Computed values

Crystal	Symmetry	Case	Functional	Remark	Result	measured
BiSbTe$_{3}$	R3m	isolated sheet, 2-layer stack	optB86b-vdW	doubtful	EA 4.55 eV	-
AgInTe$_{2}$	I$\bar{4}$2d	-	DFT-LDA	-	bulk modulus B$_{0}$ 50 GPa	bulk modulus 29.6 GPa (chalcopyrite)
TaFe2	P63/mmc	Sn substituting for Ta, 1 in 12	r²SCAN	doubtful	total spin moment per cell 48.73 μB	-
Al2CS	R3m	(11-20) surface, 6.8 Å film	GGA-PBEsol	-	ionization potential (IP) 4.24 eV	-
NbW3S5Se3	Cm	sheet, 2 layers	r²SCAN	-	density of states within about 0.2 eV of the Fermi energy 0.352 states/eV per atom	-
Ta3S2	Aem2	-	GGA-PBE	-	lattice parameter along the a axis 7.526 Å; lattice constant b 17.39 Å; c 5.648 Å	a = 7.478, b = 17.222, c = 5.605 Å (diffraction, on the paper's own axes)
WSSe	-	isolated sheet	HSE06@PBE	doubtful	ionization potential (IP) 5.33 eV	-
SnBi	Cmce	(001) facet, d$_{slab}$ = 13.0 Å	GGA-PBEsol	-	surface energy 0.44 J/m2	-
GeSe$_{2}$	P$\bar{3}$m1	isolated sheet, 4-layer stack	LDA (VWN)	-	density of states within about 0.2 eV of the Fermi energy 0.315 states/eV per atom	-
ordered W$_{0.5}$Mo$_{0.5}$	Cmmm	-	GGA-PBEsol	doubtful: it includes the strain energy of another functional's geometry	ΔH$_{f}$ 0.02 eV/atom	-
InGa$_{2}$PAs$_{2}$	Cm	silicon at the phosphorus position (SiP), 1 of 5 replaced	WC	doubtful: it includes the strain energy of another functional's geometry	substitution energy 1.51 eV	-
Cu	Fm-3m	(110) surface, 3.8 Å film	WC	doubtful: it includes the strain energy of another functional's geometry	surface energy 1.90 J/m2	Cu (Fm-3m): mean surface energy 1.65 J/m² (solid-vapor)
InGaBP3	P3m1	(11-20) surface, 5.6 Å film	PET-OMat-S (machine-learned potential)	-	surface energy 0.41 J/m2	-
LiGaTe2	R3m	-	PET-OMat-S (machine-learned potential)	-	ΔH$_{f}$ -0.56 eV/atom	-
CaHgOS	P63mc	Y substituting for Ca, under +1.6% of biaxial strain in the (0001) plane (on the ordered crystal's own axes), 1 in 8	GGA-PBEsol	-	lattice parameter along the a axis 3.895 Å; c 12.04 Å; doped-site bond distance d$_{avg}$, averaged over the 3 nearest neighbours 2.202 Å; relative change in volume per atom 0.289 %	-
Sn	-	slab cut parallel to the (111) plane, ~8 Å thick, outermost Sn replaced by Ge	GGA-PBEsol	-	density of states within about 0.2 eV of the Fermi energy 0.366 states/eV per atom	-
GeSi4	Cm	-	optB88-vdW	-	calculated max. energy gap near E$_{F}$ 0.754 eV; calculated HOMO-LUMO energy gap ΔE$_{HL}$ 0.754 eV	Si0.8Ge0.2 (alloy, amorphous): optical gap 1.62 eV (film, hydrogenated (a-Si1-xGex:H), glow discharge)
ZrSnSe$_{2}$Te$_{2}$	Pm	-	PBE+D3(BJ)	-	lattice parameter along the a axis 6.437 Å; lattice constant b 3.814 Å; c 6.983 Å; crystal density 6.036 g cm⁻³; avg. NN distance r$_{NN}$ 2.753 Å; conventional unit cell angle β 90.57 °	-
Sn$_{3}$SiS$_{4}$Se$_{4}$	-	isolated sheet	GGA-PBE	doubtful	ionization potential (IP) 6.25 eV	-
HfSTe	P3m1	isolated sheet, 1-layer	PBE+D3(BJ)	-	ΔH$_{f}$ -1.14 eV/atom	-
WGeSi	I4mm	antimony at the germanium position (SbGe), 1 of 9 replaced	GGA-PBE	-	density of states within about 0.4 eV of the Fermi energy 0.221 states/eV per atom	-
HfNbN$_{2}$	P$\bar{3}$m1	(11$\bar{2}$0) facet, d$_{slab}$ = 4.5 Å	DFT-LDA	-	surface energy 2.96 J/m2	-
TaWSe$_{4}$	Pmmn	-	DFT-LDA	-	calculated E$_{g}$ 0.00 eV	-
ThPd$_{4}$Al$_{8}$	C2/m	iron at the palladium position (FePd), 1 of 8 replaced	r²SCAN	-	density of states within about 0.4 eV of the Fermi energy 0.354 states/eV per atom	-